Computed values

formula & space group & experiment & method & remark & result \\
\hline
rhombohedral HfMoCN & No. 160 & - & MACE-MPA-0 (machine-learned potential) & - & stiffness matrix element C44 130.9 GPa \\
trigonal SnSi$_{2}$ & No. 156 & - & GFN1-xTB (tight binding) & - & stiffness matrix element C44 25.39 GPa \\
Ge5SiN8 & R-3m & - & PET-OMat-S (machine-learned potential) & - & stiffness matrix element C44 152.4 GPa \\
tetragonal niobium arsenide (NbAs) & No. 109 & Debye temperature = 450 K (Weyl semimetal phase, single crystal, calorimetric, thermal relaxation calorimetry) & WC & - & stiffness matrix element C44 92.01 GPa; polycrystalline Poisson's ratio ν (Hill average) 0.272; v$_{L}$ (polycrystal) 6.117 km/s; speed of sound (shear waves, polycrystal) 3.423 km/s; Debye temperature (elastic) 439.3 K \\
rhombohedral BaZrO$_{2}$ & No. 160 & - & SevenNet-0 (machine-learned potential) & - & stiffness matrix element C44 25.68 GPa; polycrystalline Poisson's ratio ν (Hill average) 0.383; v$_{L}$ (polycrystal) 4.716 km/s; speed of sound (shear waves, polycrystal) 2.054 km/s; Debye temperature (elastic) 250.2 K \\
A-type yttria & No. 164 & - & PET-OMat-S+D3(BJ) (machine-learned potential) & - & stiffness matrix element C44 80.53 GPa \\
tetragonal Fe$_{4}$CoO$_{5}$ & No. 139 & - & MACE-MPA-0 (machine-learned potential) & - & stiffness matrix element C44 69.47 GPa \\
tetragonal Cu$_{2}$Co$_{3}$Ni$_{3}$ & No. 115 & - & EAM (force field) & - & stiffness matrix element C44 108.6 GPa \\
wurtzite indium(III) antimonide & - & InSb (F-43m): Poisson's ratio = 0.298 (isotropic average of measured elastic constants), longitudinal speed of sound = 3.4 km/s, transverse speed of sound = 1.91 km/s (293 K); InSb (sphalerite, F-43m): Knoop hardness = 2.2 GPa (25 g load); InSb (zincblende, F-43m): Debye temperature = 200 K (from elastic constants) & r²SCAN+SOC & - & stiffness matrix element C44 17.75 GPa; polycrystalline Poisson's ratio ν (Hill average) 0.289; hardness (Vickers, empirical estimate) 3.307 GPa; v$_{L}$ (polycrystal) 3.640 km/s; speed of sound (shear waves, polycrystal) 1.983 km/s; Debye temperature (elastic) 200.8 K \\
rhombohedral FeAlO$_{3}$ & No. 155 & - & MACE-MPA-0 (machine-learned potential) & not the ground state & stiffness matrix element C44 82.21 GPa \\
tetragonal LiCs$_{3}$BrICl$_{2}$ & No. 123 & - & PET-OMat-S (machine-learned potential) & - & stiffness matrix element C44 3.90 GPa \\
cubic MoNi$_{2}$Al & No. 225 & - & r2SCAN & - & stiffness matrix element C44 109.7 GPa; polycrystalline Poisson's ratio ν (Hill average) 0.389 \\
CrTiTaN3 & P3m1 & - & PET-OMat-S (machine-learned potential) & - & stiffness matrix element C44 143.5 GPa; polycrystalline Poisson's ratio ν (Hill average) 0.306; v$_{L}$ (polycrystal) 6.643 km/s; speed of sound (shear waves, polycrystal) 3.509 km/s; Debye temperature (elastic) 547.6 K \\
trigonal AgLiClBr & No. 156 & - & PET-OMat-S (machine-learned potential) & - & stiffness matrix element C44 4.79 GPa; polycrystalline Poisson's ratio ν (Hill average) 0.403; v$_{L}$ (polycrystal) 2.922 km/s; speed of sound (shear waves, polycrystal) 1.179 km/s; Debye temperature (elastic) 133.3 K \\
tetragonal LiSrN & No. 131 & - & PET-MAD-S 1.6 (machine-learned potential) & - & stiffness matrix element C44 26.45 GPa; polycrystalline Poisson's ratio ν (Hill average) 0.264; v$_{L}$ (polycrystal) 5.386 km/s; speed of sound (shear waves, polycrystal) 3.049 km/s; Debye temperature (elastic) 385.0 K \\
trigonal In$_{4}$PAsSb$_{2}$ & No. 156 & - & PBE & - & stiffness matrix element C44 18.10 GPa; polycrystalline Poisson's ratio ν (Hill average) 0.291; hardness (Vickers, empirical estimate) 3.146 GPa; v$_{L}$ (polycrystal) 3.698 km/s; speed of sound (shear waves, polycrystal) 2.007 km/s; Debye temperature (elastic) 209.0 K \\
rhombohedral Eu$_{2}$OTe & No. 166 & - & MACE-MPA-0 (machine-learned potential) & - & stiffness matrix element C44 40.98 GPa; polycrystalline Poisson's ratio ν (Hill average) 0.327; v$_{L}$ (polycrystal) 3.334 km/s; speed of sound (shear waves, polycrystal) 1.689 km/s; Debye temperature (elastic) 195.5 K \\
ZrVC2 & P4/mmm & - & PET-OMAD-S (machine-learned potential) & - & stiffness matrix element C44 131.8 GPa; polycrystalline Poisson's ratio ν (Hill average) 0.240; v$_{L}$ (polycrystal) 8.534 km/s; speed of sound (shear waves, polycrystal) 4.989 km/s; Debye temperature (elastic) 744.5 K \\
tetragonal La$_{2}$Si$_{3}$N$_{4}$O$_{3}$ & No. 113 & - & MACE-MPA-0 (machine-learned potential) & - & stiffness matrix element C44 70.74 GPa; polycrystalline Poisson's ratio ν (Hill average) 0.280; v$_{L}$ (polycrystal) 7.350 km/s; speed of sound (shear waves, polycrystal) 4.061 km/s; Debye temperature (elastic) 571.7 K \\
fcc copper & - & C44 = 75.39 GPa (single crystal, 300 K), Poisson's ratio = 0.33 (fcc, approximate), longitudinal speed of sound = 4700 m/s (typical value), transverse speed of sound = 2.26 km/s (polycrystal, 293 K), Debye temperature = 315 K (fcc, 298 K) & r²SCAN+rVV10 & - & stiffness matrix element C44 97.27 GPa; polycrystalline Poisson's ratio ν (Hill average) 0.344; v$_{L}$ (polycrystal) 5.218 km/s; speed of sound (shear waves, polycrystal) 2.541 km/s; Debye temperature (elastic) 378.3 K \\
hexagonal ordered InTe$_{0.5}$Se$_{0.5}$ & No. 186 & - & rev-vdW-DF2 & - & stiffness matrix element C44 7.50 GPa; polycrystalline Poisson's ratio ν (Hill average) 0.275 \\
GaAlNP & P3m1 & - & PET-OMat-S (machine-learned potential) & - & stiffness matrix element C44 42.78 GPa \\
iodargyrite (silver(I) iodide) & - & C44 = 3.7 GPa (wurtzite, 298 K), Poisson's ratio = 0.4 (β), Debye temperature = 116 K (β, single crystal); AgI (phase not stated): longitudinal speed of sound = 2.29 km/s (298 K), transverse speed of sound = 0.88 km/s (298 K) & MACE-MPA-0+D3(BJ) (machine-learned potential) & - & stiffness matrix element C44 3.39 GPa; polycrystalline Poisson's ratio ν (Hill average) 0.434; v$_{L}$ (polycrystal) 2.509 km/s; speed of sound (shear waves, polycrystal) 0.859 km/s; Debye temperature (elastic) 89.33 K \\
ScRh6AsP3 & P-6 & - & MACE-MPA-0 (machine-learned potential) & - & stiffness matrix element C44 19.86 GPa \\